Computed values

r2SCAN+rVV10 gives Ta7Mo2Tl (P4/nmm) a calculated E<sub>gap</sub> of 0.00 eV.
DFT-r2SCAN gives BaLa2Se4 (I-42d) a calculated E<sub>gap</sub> of 2.20 eV.
DFT-HSE06 predicts that SrTa<sub>2</sub>O<sub>6</sub> (strontium metatantalate) (P-31m, trigonal) has a calculated E<sub>gap</sub> of 6.05 eV. Measurements on SrTa2O6 (phase not stated) find a band gap of 4.4 eV (powder).
DFT-HSE06 predicts that MgGeS<sub>3</sub> (Cc, monoclinic) has a calculated E<sub>gap</sub> of 3.32 eV.
DFT-HSE06 predicts that AcN (actinium nitride) (Fm-3m, cubic) has a calculated E<sub>gap</sub> of 0.51 eV.
HSE06+D3 predicts that Be<sub>2</sub>MgN<sub>2</sub> (P-3m1, trigonal) has a calculated E<sub>gap</sub> of 5.53 eV.
DFT-PBE gives Ni<sub>2</sub>CsP<sub>2</sub> (I4/mmm, tetragonal) a calculated E<sub>gap</sub> of 0.00 eV.
r2SCANh predicts that PaAgTe<sub>3</sub> (Cmcm, orthorhombic) has a calculated E<sub>gap</sub> of 0.30 eV.
DFT-HSE06 gives Be<sub>4</sub>LaCsN<sub>4</sub> (P4/nbm, tetragonal) a calculated E<sub>gap</sub> of 2.27 eV.
r2SCAN+D4 predicts that CuAlTe<sub>2</sub> (copper aluminum ditelluride) (P-42m, tetragonal) has a calculated E<sub>gap</sub> of 1.16 eV. When CuAlTe2 (I-42d) is measured, the band gap is 2.18 eV (single crystal, 80 K, absorption edge from transmission and reflection).
DFT-HSE06 gives YNiSb (F-43m) a calculated E<sub>gap</sub> of 0.45 eV.
DFT-HSE06 gives CsMoO2F3 (Imma) a calculated E<sub>gap</sub> of 5.15 eV.
DFT-r2SCAN predicts that Al<sub>20</sub>V<sub>2</sub>Sr (Fd-3m, cubic) has a calculated E<sub>gap</sub> of 0.00 eV.
DFT-r2SCAN gives InNaTe<sub>2</sub>O<sub>8</sub> (P2/c, monoclinic) a calculated E<sub>gap</sub> of 1.43 eV.
DFT-HSE06 predicts that Ag<sub>2</sub>CeBa<sub>2</sub>S<sub>5</sub> (C2/m, monoclinic) has a calculated E<sub>gap</sub> of 1.42 eV.
DD-r2SCANH with spin-orbit coupling gives RbGeBr3 (Pna21) a calculated E<sub>gap</sub> of 3.30 eV. Measurements on RbGeBr3 (perovskite) find a band gap of 2.74 eV.